Formula & Symmetry & Case & Method & Volume per atom [Å³/atom] & experiment \\
\hline
Sr₂ZrPbO₆ & P2₁/c, #14 & - & r2SCAN & 14.3 & - \\
beryllium telluride & P4₂/mnm, #136 & uniaxial strain ε = +1% along [110] & SevenNet-l3i5 (machine-learned potential) & 24.0 & - \\
CsLiGeF₆ & P312, #149 & - & r2SCAN & 16.7 & - \\
ZnPtSn & F4̄3m, #216 & - & PET-MAD-S 1.6 (machine-learned potential) & 19.6 & - \\
ZnGa₂STe₂Se & P1, #1 & -1.6% (100) biaxial strain & r2SCAN & 26.2 & - \\
Cd₂Zn₄SOTe₄ & C2, #5 & - & PBEsol & 24.8 & - \\
FrScO₂ & P6₃/mmc, #194 & - & HSE06 & 16.8 & - \\
ordered Al₀.₇₅Ga₀.₂₅As₀.₂₅Sb₀.₇₅ & Pmm2, #25 & - & PET-MAD-S 1.6 (machine-learned potential) & 27.7 & - \\
NaS₂F₂ & C2/m, #12 & - & r2SCAN & 16.4 & - \\
In5P2As3 & Cm & at 6 GPa & PET-OMAD-S (machine-learned potential) & 24.9 & - \\
La₂GdAl₃Te₆ & P1, #1 & - & PBEsol & 27.4 & - \\
Cs₂KCl₃ & P3̄m1, #164 & - & PBEsol & 37.3 & - \\
TiGeO₄ & Cmmm, #65 & uniaxial strain ε = -1.5% along [001] & PBEsol & 9.9 & - \\
Ta4MnCo & I422 & - & optB88-vdW & 15.7 & - \\
ZnCd2SeTe2 & P3m1 & - & PET-OMAD-S (machine-learned potential) & 30.2 & - \\
ordered In₀.₂Al₀.₈N & I4̄m2, #119 & - & MACE-MPA-0 (machine-learned potential) & 11.6 & - \\
N₂S₃O₂ & C2/c, #15 & at 4 GPa & rVV10 & 14.4 & - \\
Cs₂AgAuCd₂Se₄ & C2/m, #12 & - & PBEsol & 29.8 & - \\
Mg₃Sc₃Rh₂ & P6̄2m, #189 & - & PET-OMat-S (machine-learned potential) & 19.9 & - \\
MgZn3S2Te2 & R3m & - & OFR2 & 24.4 & - \\
Co₄Ge & I4/m, #87 & - & HSE06 & 12.0 & - \\
Sr2SnF8 & C2/m & - & PBEsol & 15.7 & - \\
FeSbS & Pmn2₁, #31 & - & PET-OMat-S (machine-learned potential) & 17.2 & FeSbS (P21/c): volume 16.59 Å³/atom (diffraction) \\
ordered Fe₃Sn₀.₅Ge₀.₅ & P4/mmm, #123 & - & HSE06 & 13.8 & - \\
Rh2CdHg3 & Cmmm & +3% uniaxial strain along [010] & PBEsol & 17.6 & - \\
La₂Hf₂O₅Se₂ & I4/mmm, #139 & - & MACE-MPA-0 (machine-learned potential) & 18.9 & - \\
ordered ZrSi₁.₇₅Ge₀.₂₅ & Cm, #8 & - & PBEsol & 16.5 & - \\
ordered ZnS₀.₈Te₀.₂ & P3m1, #156 & - & Stillinger-Weber (force field) & 21.8 & - \\
ordered In₂.₅Ga₀.₅S₄ & I4̄, #82 & uniaxial strain ε = +2% along [110] & r2SCAN+D3(BJ)-ATM & 23.2 & - \\
Cd₃Hg₂ZnS₆ & P3m1, #156 & - & r2SCAN+SOC & 24.5 & - \\
ScRh2Ge2 & I4/mmm & - & r2SCAN & 16.6 & - \\
ordered YFe₂Si₁.₅Ge₀.₅ & Amm2, #38 & +1.2% (001) biaxial strain & r2SCAN & 15.2 & - \\